With r2SCAN, we obtain for ordered LaSn₀.₂₅Ge₀.₇₅ (Cm) ((010)-plane biaxial strain: -1%) an atomic volume of 28.1 Å³ per atom.
Calculations on Hf2ZrCN2 (P3m1) with optB86b-vdW yield a DOS within ~0.2 eV of EF of 0.274 states/eV per atom.
With LDA, we obtain for Ca₃InO (Pm-3m) a heat of formation of -1.63 eV atom⁻¹.
Calculations on HfSiO4 (P4/nbm) with r²SCAN+D3(BJ)-ATM yield a lowest q = 0 optical phonon frequency ν_opt (minus sign if imaginary) of 126.5 cm-1, an average electronic part of the relative permittivity of 4.123, a long-wavelength refractive index n∞ averaged over polarisation directions of 2.031 and a Δn (ne − no) of -0.066. When HfSiO4 (phase not stated) is measured, the electronic permittivity is 3.8.
Calculations on Zn₂HgPI₃ (Pm) (fixed Zn₂HgAsI₃ cell) with r²SCAN0 yield a calculated band gap Eg of 3.42 eV.
Calculations on V₂In (I4/mmm) (biaxially strained by -3% in the (001) plane, cell otherwise fixed) with PET-MAD-S 1.6 (machine-learned potential) yield an energy difference ΔE with respect to the unstrained lattice of 30.87 meV per atom and an average in-plane normal stress (+ tensile, − compressive) of -11.22 GPa.
Calculations on Hg₄SSeTe₂ (Amm2) with r²SCAN50 yield an atomic volume of 30.3 Å³ per atom.
Calculations on Ti₂Ni (I4/mmm) ((001)-plane biaxial strain: +2.4%) with r2SCAN yield an atomic volume of 14.7 Å³ per atom. Experiment gives unstrained Ti2Ni (Fd-3m) a volume of 14.94 Å³/atom (diffraction).
Calculations on CaMgPt₂O₆ (R3) with r²SCANh yield a calculated band gap Eg of 2.13 eV.
With HSE06+D3(BJ), we obtain for TlGaSSe (P6₃mc) a bulk elastic modulus of 36 GPa.
With PBEsol, we obtain for Li₂InAlS₄ (I-4) a bulk elastic modulus of 43 GPa.
With PBEsol, we obtain for Cd₂TiO₄ (C2/m) a modulus of rigidity (Hill average) of 38.22 GPa, a Hill-averaged Young's modulus of 104.2 GPa, an isotropic Poisson ratio (VRH) of 0.363, a polycrystalline longitudinal sound velocity of 5.145 km/s and a polycrystalline shear wave velocity of 2.388 km/s.
Calculations on TiHfCN (I-4m2) with r2SCAN yield a heat of formation of -1.52 eV atom⁻¹.
Calculations on Pb₃SnSe₄ (R-3m) with GFN1-xTB (tight binding) yield a lowest q = 0 optical phonon frequency ν_opt (minus sign if imaginary) of 28.53 cm-1.
Calculations on antiperovskite La3InO (Pm-3m) with PBEsol yield a heat of formation of -1.49 eV atom⁻¹.
Calculations on B₃P₂Sb (P-4m2) with HSE06 yield an atomic volume of 13.5 Å³ per atom.
With HISS, we obtain for HfRhCuSn (F-43m) an atomic volume of 16.3 Å³ per atom.
Calculations on Ti₄NbCo₃ (P4/mmm) with r²SCAN+rVV10 yield a calculated band gap Eg of 0.00 eV.
Calculations on Sc₃As₂S (P-3m1) with PBEsol yield a second-order elastic constant C33 of 158.9 GPa, a second-order elastic constant C44 of 81.26 GPa, a directionally averaged bare plasma frequency of 4.210 eV, an ωp (basal plane) of 4.354 eV, a Drude plasma energy ħω_p along the c axis of 3.906 eV and a directionally averaged resistivity–mean free path product of 18.71 10⁻¹⁶ Ω m².
Calculations on TaRhNiLi (I-4m2) (fixed TaRhNiCu cell) with r²SCAN+rVV10 yield a calculated band gap Eg of 0.00 eV.
Calculations on ordered Sc₀.₅In₀.₅N (Pmmn) with BLYP (remark: doubtful: it includes the strain energy of another functional's geometry) yield a heat of formation of -0.88 eV atom⁻¹.
With PET-MAD-S 1.6 (machine-learned potential), we obtain for La₂PdCuZn₄ (Amm2) (remark: without LO-TO splitting) a top zone-centre optical mode of 171 cm-1.
Calculations on Sc₄NSe₃ (Cmmm) with WC yield a DOS within ~0.2 eV of EF of 0.401 states/eV per atom.
With r2SCAN, we obtain for WO₂ (Fm-3m) ((001)-plane biaxial strain: -1%) (remark: without LO-TO splitting) a top zone-centre optical mode of 572 cm-1.
With r2SCAN, we obtain for ordered Mo₀.₅W₀.₅O₃ (P4/n) (remark: doubtful) an effective mass of electrons of 0.29 m_0.
Calculations on MgSiPSb (I2₁2₁2₁) (fixed MgSiPAs cell) with DD-r²SCANH yield a calculated band gap Eg of 1.18 eV.
With SevenNet-l3i5 (machine-learned potential), we obtain for ordered SrSe₀.₅Te₀.₅ (R3m) an energy per atom referenced to the P4/mmm structure of 14.51 meV per atom.
With r²SCAN+D4, we obtain for chalcopyrite CuBS₂ an atomic volume of 13.9 Å³ per atom.
Calculations on Ag₂Au (I4/mmm) ((001)-plane biaxial strain: +2%) with HSEsol+SOC yield an atomic volume of 16.9 Å³ per atom.
With r²SCAN+D3(BJ)-ATM, we obtain for WSi₃O₈ (Immm) (remark: doubtful: the gap is so narrow that the bands may be inverted) an effective mass of electrons of 2.21 m_0.
With LDA, we obtain for BaCo₂SbAs (I4mm) a DOS within ~0.2 eV of EF of 0.916 states/eV per atom.
Calculations on V₂Ru₃ (I4/mmm) with PBEsol yield a second-order elastic constant C33 of 381.4 GPa, a second-order elastic constant C44 of 102.4 GPa, a directionally averaged bare plasma frequency of 3.583 eV, an ωp (basal plane) of 4.082 eV, a Drude plasma energy ħω_p along the c axis of 2.275 eV and a directionally averaged resistivity–mean free path product of 12.19 10⁻¹⁶ Ω m².